Simulation summary

- rhombohedral Al2GaO6Sc (R3, rhombohedral): GGA-PBE bulk modulus 198 GPa
- rhombohedral Ag4AsSbSr (R3m, rhombohedral): GGA-PBEsol energy of formation -0.31 eV per atom
- FeCoNi (Imm2): EAM (force field) shear modulus (Hill average) 54.38 GPa, Young's modulus (Hill average) 146.1 GPa, Poisson's ratio (Hill average) 0.343, longitudinal speed of sound in a polycrystal 5.157 km/s, transverse speed of sound in a polycrystal 2.519 km/s, elastic Debye temperature 376.5 K [experimental value: FeCoNi (Fm-3m): Young's modulus = 162 GPa (polycrystal), Poisson's ratio = 0.35 (polycrystal); FeCoNi (fcc, Fm-3m): shear modulus = 62.1 GPa]
- SiPN3 (Amm2): PET-OMat-S (machine-learned potential) (remark: doubtful: the cell is unstable against strain in DFT) shear modulus (Hill average) 109.1 GPa, Young's modulus (Hill average) 280.6 GPa, Poisson's ratio (Hill average) 0.286, longitudinal speed of sound in a polycrystal 10.93 km/s, transverse speed of sound in a polycrystal 5.987 km/s, elastic Debye temperature 892.9 K
- orthorhombic Ag3As (Pmm2, orthorhombic): PET-MAD-S 1.6 (machine-learned potential) volume 17.7 Å³ per atom
- cubic SiTi (F-43m, cubic): DFT-LDA density 2.772 g/cm³, mean distance to the nearest neighbour 2.454 Å, lattice constant a 5.667 Å, shortest distance from Ti to another atom 2.454 Å [experimental value: SiTi (Pnma): density = 4.32 g/cm³ (X-ray)]
- wurtzite InN, +1.5% biaxial strain in the (0001) plane: MACE-MPA-0 (machine-learned potential) (remark: without LO-TO splitting) top optical phonon 535 cm⁻¹ [experimental value: InN (F-43m): highest zone-centre phonon = 457 cm⁻¹ (film, Raman scattering)]
- fcc In: DFT-LDA volume 24.9 Å³ per atom [experimental value: In (I4/mmm): volume = 26.02 Å³/atom (diffraction)]
- willemite-II Si3N4 (I-43d): WC (remark: doubtful: it includes the strain energy of another functional's geometry) energy of formation -1.15 eV per atom [experimental value: Si3N4 (phase not stated): formation enthalpy = -787.8 kJ/mol (298.15 K)]
- GaAlCO (P3m1): LAK density of states within about 0.2 eV of the Fermi level 0.043 states/eV per atom
- cubic C4SiTi3 (P-43m, cubic): GFN1-xTB (tight binding) bulk modulus 173 GPa
- cubic Cr3F12Sb (Im-3m, cubic): r²SCAN net moment 0.19 μB per atom
- monoclinic In6N5P (Cm, monoclinic): PET-MAD-S 1.6 (machine-learned potential) (remark: without LO-TO splitting) top optical phonon 579 cm⁻¹
- trigonal ReS2Se2W (P3m1, trigonal): GGA-PBE density of states within about 0.2 eV of the Fermi level 0.486 states/eV per atom
- tetragonal Cl2Pd (P4_2/mnm, tetragonal): DFT-LDA density 4.967 g/cm³, mean distance to the nearest neighbour 2.414 Å, lattice constant a 5.677 Å, lattice constant c 3.679 Å, mean distance from the Pd site to its 6 nearest neighbours 2.426 Å [experimental value: Cl2Pd (phase not stated): density = 4.08 g/cm³ (291 K)]
- monoclinic Nb7Zr (P2/m, monoclinic), -1.5% biaxial strain in the (100) plane: GGA-PBEsol (remark: doubtful) energy relative to the unstrained cell 3.458 meV/atom
- MgZnAl4S8 (F-43m): HSE06@PBE theoretical smallest direct gap 3.481 eV
- In7AlP3Sb5 (P3m1): PET-OMat-S (machine-learned potential) energy of formation -0.11 eV per atom
- rhombohedral GeSi4 (R-3m, rhombohedral), +5.4% shear strain between [11-20] and [1-100]: GGA-PBEsol energy relative to the unstrained cell 11.84 meV/atom, shear stress 3.324 GPa
- monoclinic GeSi3Sn2 (Cm, monoclinic), -2.25% uniaxial strain along [001]: MACE-MPA-0 (machine-learned potential) volume 25.2 Å³ per atom
- monoclinic B2NP (Cm, monoclinic): HSE06@PBE theoretical band gap 1.64 eV
- L12 Ag3In (Pm-3m): r²SCAN mean Fermi velocity 12.65 10⁵ m/s, shear modulus (Hill average) 23.20 GPa, Young's modulus (Hill average) 64.22 GPa, elastic constant C11 105.1 GPa, elastic constant C12 85.73 GPa, elastic constant C44 41.10 GPa [experimental value: Ag3In (alloy, P63/mmc): Young's modulus = 82.3 GPa (303 K, nanoindentation)]
- orthorhombic CrO4Pb (Cmmm, orthorhombic), +0.5% biaxial strain in the (001) plane: GGA-PBEsol net moment 0.33 μB per atom
- cubic BaO3Ti (Pm-3m, cubic), +1.6% biaxial strain in the (001) plane: r²SCAN volume 13.0 Å³ per atom [experimental value: unstrained BaO3Ti (Pm-3m): volume = 13.14 Å³/atom (298 K, diffraction)]